Simulation summary

formula, symmetry, system, functional, remark, result, lab value
Al7 Y3 Zn2, C2/m, -, r²SCAN, -, a-axis length 9.565 Å; lattice constant b 5.521 Å; c-axis lattice parameter 9.149 Å, -
ullmannite-type IrSbSe, -, "ruthenium dopant on an iridium site, site fraction 1/8", r²SCAN, -, a-axis length 6.227 Å; average distance from the dopant site to its 6 nearest neighbors 2.566 Å; relative change in mean atomic volume -0.141 %, -
Hf2 Pt1 Se3 Te3, -, "sulfur dopant on a selenium site (site 2 of 3) in a sheet, site fraction 1/9", r²SCAN, -, a-axis length 3.876 Å; lattice constant b 19.61 Å; vertical distance between the top and bottom atoms 3.673 Å; average distance from the dopant site to its 3 nearest neighbors 2.489 Å; areal strain based on area per atom -0.583 %, -
MoCoGa, F-43m, -, r²SCAN, -, a-axis length 5.582 Å, -
Ga5AlAs5Sb, Pm, -, r²SCAN, -, a-axis length 7.038 Å; lattice constant b 4.066 Å; c-axis lattice parameter 9.953 Å, -
C8 Mo1 Nb1 Zr6, C2/m, "sulfur dopant on a carbon site (site 2 of 4), site fraction 1/24", r²SCAN, -, a-axis length 5.710 Å; lattice constant b 3.297 Å; average distance from the dopant site to its 6 nearest neighbors 2.519 Å, -
Ge1 Rh1 Sc1, Pnma, -, r²SCAN, -, a-axis length 6.545 Å; lattice constant b 4.128 Å; c-axis lattice parameter 7.389 Å; density ρ 7.335 g/cm³; average nearest-neighbor distance ⟨dNN⟩ 2.601 Å; minimum distance between any two atoms 2.476 Å, "a = 6.511 Å (Guinier powder X-ray diffraction, on the paper's own axes)"
Zr2VMnGe2, P-4m2, "Fe substituting for Mn, 1 in 4", r²SCAN, doubtful, a-axis length 3.771 Å; c-axis lattice parameter 7.181 Å; average distance from the dopant site to its 8 nearest neighbors 2.616 Å; relative change in mean atomic volume -0.555 %, -
Ga1 Sn1 Te1, R-3m, -, r²SCAN+D3(BJ), -, a-axis length 4.297 Å; c-axis lattice parameter 36.26 Å; density ρ 5.430 g/cm³; average nearest-neighbor distance ⟨dNN⟩ 2.650 Å; mean layer spacing 12.09 Å, -
Al3 As3 Ga2 Sb2, I-4m2, -, HSE, -, a-axis length 4.158 Å; c-axis lattice parameter 29.38 Å; density ρ 4.503 g/cm³; average nearest-neighbor distance ⟨dNN⟩ 2.532 Å; minimum distance between any two atoms 2.490 Å, -
Ag2 S3 Si1, P21/c, "antimony dopant on a sulfur site (site 3 of 3), site fraction 1/12", HSE, -, a-axis length 6.966 Å; lattice constant b 6.713 Å; c-axis lattice parameter 13.84 Å; average nearest-neighbor distance at the doped site 2.524 Å; relative change in mean atomic volume 4.057 %, -
stannite Cu2MnSnSe4, I-42m, -, r²SCAN, -, a-axis length 5.765 Å; c-axis lattice parameter 11.40 Å, a = 5.762 Å (tetragonal)
Ni1 Si4 Ti2 Zr1, Pm, -, r²SCAN, -, a-axis length 5.102 Å; lattice constant b 3.688 Å; c-axis lattice parameter 6.315 Å; β angle of the conventional unit cell 96.39 degrees, -
S10 Sn4 Ti1, P-3m1, "lead dopant on a tin site (site 2 of 2), site fraction 1/16", r²SCAN+D3(BJ), -, a-axis length 3.626 Å; c-axis lattice parameter 29.49 Å; average distance from the dopant site to its 6 nearest neighbors 2.631 Å; relative change in mean atomic volume 0.455 %, -
Li1 O8 Sb3, P21/c, -, r²SCAN, -, a-axis length 5.623 Å; lattice constant b 4.725 Å; c-axis lattice parameter 10.29 Å, "a = 5.602 Å (powder, X-ray diffraction, on the paper's own axes)"
Ti6AlAs2, P-62m, "Cd substituting for Al, 16.7% Cd", r²SCAN, -, a-axis length 6.875 Å; c-axis lattice parameter 3.611 Å; average distance from the dopant site to its 9 nearest neighbors 2.685 Å; relative change in mean atomic volume 0.542 %, -
AuAsTe, C2/m, -, r²SCAN, -, a-axis length 12.33 Å; lattice constant b 6.017 Å; c-axis lattice parameter 4.101 Å; density ρ 8.949 g/cm³; average nearest-neighbor distance ⟨dNN⟩ 2.569 Å; β angle of the conventional unit cell 103.0 degrees, -
Pd1 Pt2, I4/mmm, -, GGA-PBEsol, -, a-axis length 2.762 Å; c-axis lattice parameter 11.68 Å, -
CsLaS2, R-3m, -, HSE, -, a-axis length 4.330 Å; c-axis lattice parameter 24.16 Å; density ρ 4.267 g/cm³; average nearest-neighbor distance ⟨dNN⟩ 3.076 Å; average distance between S and its 3 nearest neighbours 2.919 Å, "a = 4.303, c = 24.088 Å"
Cr1 Ru2 Sn1, R-3m, "vanadium dopant on a chromium site, site fraction 1/8", r²SCAN, -, a-axis length 4.382 Å; c-axis lattice parameter 10.72 Å; average distance from the dopant site to its 8 nearest neighbors 2.657 Å; relative change in mean atomic volume 0.189 %, -
face-centered cubic palladium, -, "substitutional calcium dopant, site fraction 1/27", r²SCAN, -, a-axis length 3.930 Å; average distance from the dopant site to its 12 nearest neighbors 2.800 Å; relative change in mean atomic volume 1.816 %, -
cubic perovskite SrFeO3, Pm-3m, "N substituting for O, 1 in 24", r²SCAN, -, a-axis length 3.822 Å; average distance from the dopant site to its 2 nearest neighbors 1.858 Å; relative change in mean atomic volume -0.413 %, -
Au5 Cr1, Cmmm, "iron dopant on a chromium site, site fraction 1/4", r²SCAN, -, a-axis length 4.151 Å; lattice constant b 12.29 Å; c-axis lattice parameter 4.028 Å; average distance from the dopant site to its 12 nearest neighbors 2.862 Å; relative change in mean atomic volume -0.464 %, -
In7 Pd3, Im-3m, "magnesium dopant on a palladium site, site fraction 1/12", r²SCAN, -, a-axis length 9.547 Å; average distance from the dopant site to its 9 nearest neighbors 2.928 Å; relative change in mean atomic volume 1.517 %, -